Within DFT-r2SCAN, Mn substituting for Co in FeCoNi (space group I4mm) (1 in 9) (remark: doubtful: it includes the strain energy of another functional's geometry) is found to have a substitution energy E_sub of -0.33 eV. Within mBJ, ScIn5Y2N8 (space group Pm) (remark: doubtful) is found to have a directional harmonic mean hole mass ⟨1/mh*⟩⁻¹ of 0.680 m_0. HfZrTiNi3Sn3 (space group Cm) was studied in DFT-PBE (remark: doubtful), where its electron effective mass equals 0.61 m_0. The (111) facet of Cu3Au-type PtNi3 (4.2 Å thick film) was studied in DFT-PBEsol, where its γ_surf equals 2.10 J m⁻². Within DFT (LDA), the (001) surface of Be3Cu (space group C2/m) (19.3 Å film) is found to have a calculated bandgap of 0.00 eV. Within DFT-PBEsol, the (001) facet of orthorhombic perovskite BaZrS3 (13.9 Å thick film) is found to have a VBM depth below vacuum of 5.74 eV. Within DFT-PBEsol, a neutral Ni-on-Si antisite (site 1 of 2) in CoNiSi2 (space group Pmn2_1) (32-atom supercell, -1.5% in-plane biaxial strain, (100)-oriented in the ordered crystal's frame, pure-element reservoirs) is found to have a defect formation energy of 2.80 eV. Within HSEsol, Pb incorporated on the In sublattice (site 2 of 2) in In2Ga3AlN6 (space group P3m1) (1 of 8 replaced) (remark: doubtful) is found to have a cell spin magnetic moment of 0.500 μB and a largest atomic spin magnetic moment of 0.143 μB. The (110) surface of Si3C2Ge (space group C2221) (13.6 Å film) was studied in HSE06@PBE, where its calculated Eg^dir equals 1.236 eV. The (010) facet of PtNiSi2 (space group Pmc2_1) (5.8 Å thick film) was studied in DFT-PBEsol, where its workfunction equals 4.80 eV. Within PBE+D3(BJ), a freestanding sheet of ordered HfS0.5SeTe0.5 (space group Pm) (N = 3 layers) is found to have a cleaving energy of 0.43 J m⁻². The (111) facet of antifluorite Na2O (9.6 Å thick film) was studied in DFT-PBEsol, where its γ_surf equals 0.37 J m⁻². The (110) facet of NaCl-type GdS (3.9 Å thick film) was studied in DFT-PBEsol (remark: not the ground state), where its ⟨dNN⟩ equals 2.642 Å, its slab thickness d between the centres of the outermost atoms equals 2.139 Å and its shortest interatomic contact equals 2.642 Å. Neutral interstitial N in ordered Ta0.5Nb0.5C (space group P-3m1) (cell size N_atoms = 32) was studied in DFT-PBEsol, where its displacement d_max of the most displaced host atom equals 0.312 Å. Within DFT (LDA), the (10-10) surface of ReRu (space group P-3m1) (4.8 Å film) (remark: doubtful: it includes the strain energy of another functional's geometry) is found to have a γ_surf of 3.39 J m⁻². HfS2 (space group P6_3/mmc) was studied in DFT (LDA), where its calculated bandgap equals 0.00 eV. In experiments on HfS2 (P-3m1), the band gap is 1.7 eV. ordered Sn0.2Si0.8C (space group R3m) was studied in HSE06@PBE, where its calculated widest DOS gap near the Fermi level EF equals 1.920 eV and its calculated gap between the highest occupied and lowest unoccupied levels equals 1.920 eV. Within DFT-r2SCAN, ordered AgAl0.5Ga0.5Se2 (space group I-4) is found to have an electron effective mass of 0.13 m_0. In incorporated on the Sn sublattice in a sheet of SnO (In doping level: 25%) was studied in DFT-r2SCAN (remark: doubtful: the average over energy may be far from the value at the Fermi level itself, and can even change the other way), where its D(E) averaged from about 0.4 eV below to about 0.4 eV above EF equals 0.354 states/eV per atom. Within HSE06@PBE, a freestanding sheet of beta-GaS (space group P6_3/mmc) (N = 2 layers) is found to have a VBM depth below vacuum of 6.45 eV. When GaS (P63/mmc) is measured, the ionisation energy is 6.5 eV (ultraviolet photoemission in ultrahigh vacuum). Within DFT-PBEsol, O3-KCrS2 is found to have a calculated widest DOS gap near the Fermi level EF of 0.941 eV and a calculated gap between the highest occupied and lowest unoccupied levels of 0.941 eV. Within BLYP, the (001) facet of rock-salt TiN (8.4 Å thick film) is found to have a D(E) averaged from about 0.2 eV below to about 0.2 eV above EF of 0.542 states/eV per atom. KLaZrSnO6 (space group I4/mmm) was studied in DFT-PBE (remark: doubtful), where its directional harmonic mean hole mass ⟨1/mh*⟩⁻¹ equals 1.570 m_0. InTaO2S2 (space group Cmmm) was studied in SevenNet-l3i5 (machine-learned potential), where its compression modulus equals 101 GPa. Within DFT (LDA), a freestanding sheet of ordered GaTe0.5Se0.5 (remark: doubtful) is found to have an E_vac − E_CBM of 4.33 eV. InGaSb2 (space group P3m1) was studied in HSEsol, where its calculated bandgap equals 0.00 eV. In experiments on Ga0.5In0.5Sb (alloy, F-43m), the band gap is 0.43 eV. Within DFT-PBE, a neutral S vacancy in a sheet of Sn2SeS3 (36-atom cell) (remark: doubtful) is found to have a VBM depth below vacuum of 5.68 eV. ordered PbZr0.5Hf0.5O3 (space group R3m) was studied in DFT-PBE, where its ΔEf equals -2.55 eV atom⁻¹. The (110) facet of NbMo (space group Pm-3m) (13.7 Å thick film) was studied in DFT-PBE, where its ⟨dNN⟩ equals 2.747 Å, its slab thickness d between the centres of the outermost atoms equals 11.28 Å and its shortest interatomic contact equals 2.731 Å. A neutral Se vacancy (site 4 of 4) in NbW3Se8 (space group Pmm2) (24-atom cell) was studied in PBE+D3(BJ) (remark: doubtful: the average over energy may be far from the value at the Fermi level itself, and can even change the other way), where its D(E) averaged from about 0.4 eV below to about 0.4 eV above EF equals 0.198 states/eV per atom. Within DFT-PBE, the (11-20) facet of γ-MoC (space group P-6m2) (7.3 Å thick film) is found to have a D(E) averaged from about 0.2 eV below to about 0.2 eV above EF of 0.471 states/eV per atom. Vanadium incorporated on the Ta sublattice in TaMoCo3Ni3 (space group Amm2) (1 of 4 replaced) was studied in DFT-PBE, where its D(E) averaged from about 0.4 eV below to about 0.4 eV above EF equals 0.814 states/eV per atom.